EuPb3 (Pm-3m): theory against experiment

Volume
- calculated, r2SCAN+rVV10: 29.24 Å³/atom
- calculated, GGA-PBE: 30.7 Å³/atom
- calculated, r²SCAN: 29.99 Å³/atom
- expt.: 29.74 Å³/atom (diffraction)

Formation energy
- calculated, r²SCAN: -0.49 eV/atom
- calculated, r2SCAN+rVV10: -0.511 eV/atom
- calculated, GGA-PBE: -0.408 eV/atom
- expt.: -41.94 kcal/mol, or -0.4547 eV/atom (formation enthalpy, AuCu3 type, 298 K, DTA)

Curie-Weiss temperature
- calculated, r2SCAN+U: -97 K
- expt.: -57 K
- expt.: -47 K (AuCu3 type)